Sc3Al2N5 (C2/m), +0.75% uniaxial strain along [100] by PBEsol => calculated min. direct gap 1.393 eV
tetragonal WGeSi (I4mm, No. 107) by PET-MAD-S 1.6 (machine-learned potential) (remark: without LO-TO splitting) => ω_max(Γ) 360 cm-1
CdSnGe2O4 (I4mm) by rev-vdW-DF2 => calculated density 5.806 g cm⁻³, average nearest-neighbor distance 2.095 Å, a-axis length 3.716 Å, unit-cell parameter c 18.25 Å, mean distance d_avg of the 4 nearest atoms from the Cd site 2.242 Å
orthorhombic HfZrSi2O8 (C222, No. 21), uniaxial strain ε = +0.5% along [100] by PBE (remark: without LO-TO splitting) => ω_max(Γ) 863 cm-1; vs measured: unstrained HfZrSi2O8 (alloy, I41/amd): highest zone-centre phonon = 1014 cm⁻¹ (Raman spectroscopy)
w-aluminum nitride by PBEsol => C33 356.5 GPa, C44 111.7 GPa, ν (Hill average) 0.253, hardness (Vickers, empirical estimate) 18.09 GPa, polycrystalline P-wave velocity 10.55 km s⁻¹, aggregate shear-wave velocity V_S 6.068 km s⁻¹; vs measured: C33 = 390 GPa (wurtzite, 300 K), C44 = 118 GPa, Poisson's ratio = 0.24 (ceramic), Vickers hardness = 12 GPa (ceramic, hot-pressed), longitudinal speed of sound = 10400 m/s, or 10.4 km/s (single crystal, thickness extensional mode), transverse speed of sound = 6333 m/s (wurtzite)
orthorhombic SrCaTiMnO6 (Pmmm, No. 47), (001) in-plane biaxial strain of -1.5% by RPBE => largest local magnetic moment (spin contribution) 2.580 μB
trigonal HfTiWN3 (P3m1, No. 156) by PET-OMAD-S (machine-learned potential) => modulus of rigidity (Hill average) 96.53 GPa, VRH Young's modulus 260.6 GPa, C11 391.4 GPa, C12 189.5 GPa, C13 271.4 GPa, C33 366.1 GPa
CoBr2 (P-3m1) by r2SCAN+rVV10 (remark: doubtful) => directionally averaged hole effective mass (harmonic mean) 0.818 m0
tetragonal Pb2TiNbO6 (P4/mmm, No. 123) by PBEsol => electronic density of states near the Fermi level (within about 0.2 eV) 0.240 states/eV per atom, largest local magnetic moment (spin contribution) 0.001 μB
orthorhombic VO2 (vanadium dioxide) (Pnma, No. 62) by PBE => ΔH_f -2.40 eV per atom; vs measured: V2O4 (α, P21/c): formation enthalpy = -341.1 kcal/mol (298 K)
monoclinic Ga4P2AsSb (Cm, No. 8) by HSE06 => calculated min. direct gap 1.078 eV
cubic perovskite SrNbO3 (Pm-3m) by r2SCAN (remark: doubtful: it includes the strain energy of another functional's geometry) => ΔH_f -3.14 eV per atom
C15 SrPd2, same cell size and shape as CaPd2 by LDA => electronic density of states near the Fermi level (within about 0.2 eV) 0.487 states/eV per atom
YHfC4 (Pmmm), +1% biaxial strain in the (001) plane by PBEsol => longest Y–X distance (X = first-shell neighbor) 2.927 Å, ε_⊥ (normal to the (001) plane) -0.265 %
Ga4Al2Sb2PN3 (Pm), +2.4% uniaxial strain along [001], other dimensions held by LDA => electronic density of states near the Fermi level (within about 0.4 eV) 0.224 states/eV per atom
tetragonal KAlTi2O6 (P4/mmm, No. 123) by r2SCAN (remark: doubtful) => directionally averaged hole effective mass (harmonic mean) 1.605 m0
monoclinic AlB4N4P (Cm, No. 8), P = 5 GPa by HSE06@PBE => calculated band gap E_g 1.07 eV
AlB5P6 (P-6m2) by PBE+D3(BJ) => ΔH_f 0.36 eV per atom
trigonal TiNbCrN3 (P-3m1, No. 164), P-3m1 configuration, 33% heteroatomic pairs by PBEsol => net magnetic moment μ 0.31 μB per atom
trigonal B2Al4AsPSb4 (P3m1, No. 156) by PET-OMAD-S+D3(BJ) (machine-learned potential) => C44 25.59 GPa, ν (Hill average) 0.307, hardness (Vickers, empirical estimate) 4.906 GPa, polycrystalline P-wave velocity 5.070 km s⁻¹, aggregate shear-wave velocity V_S 2.676 km s⁻¹, Debye temperature (elastic) 317.7 K
tetragonal Mg2CdWTe6 (I4/m, No. 87) by PET-OMAD-S (machine-learned potential) => ΔH_f 0.05 eV per atom
tetragonal Fe3SeTe2 (P4mm, No. 99), uniaxial strain ε = -3% along [100] by PBE+D3(BJ) => net magnetic moment μ 0.99 μB per atom
tetragonal La2ScAlO6 (P4/mmm, No. 123), P = 6 GPa by PBE => volume per atom 11.9 Å³ per atom
BaSrRu2O6 (P4/mmm), -1% uniaxial strain along [110] by PBE => net magnetic moment μ 0.38 μB per atom